Simulation summary

According to r²SCAN+U, rhombohedral CoFe2O6Tc [R3] has an average volume per atom of 10.4 Å3/atom.
At the r²SCAN+rVV10 level, trigonal Cl6Te2Zr3 [P-3m1] (spin polarisation off) shows an average volume per atom of 27.8 Å3/atom.
At the r²SCAN level, titanium(IV) oxide(B) [C2/m] shows an average volume per atom of 11.9 Å3/atom. When TiO2 (P42/mnm) is measured, the volume is 10.41 Å³/atom (diffraction).
At the r²SCAN level, trigonal Ga6N5 [P3m1] shows an average volume per atom of 12.1 Å3/atom.
According to r²SCAN+U, triclinic F5Fe2 [P-1] has an average volume per atom of 14.7 Å3/atom.
According to r²SCAN+U, Cu3Co2AlO6 [C2/m] has an average volume per atom of 9.9 Å3/atom.
At the vdW-DF-cx level, LaSe2 [P4/nmm] shows an average volume per atom of 25.0 Å3/atom.
At the r²SCAN+rVV10 level, SrPo4Te3 [P3121] shows an average volume per atom of 36.9 Å3/atom.
According to r²SCAN, MnFeCo4AlSi [P4/mmm] has an average volume per atom of 11.1 Å3/atom.
According to r²SCAN, cubic AsIn4Te3 [Pm-3m] has an average volume per atom of 28.4 Å3/atom.
At the HSE level, HfGe2O6 [P42/mnm] shows an average volume per atom of 10.4 Å3/atom.
According to GGA-PBEsol, tetragonal GeSiTc4 [P4/mmm] has an average volume per atom of 13.4 Å3/atom.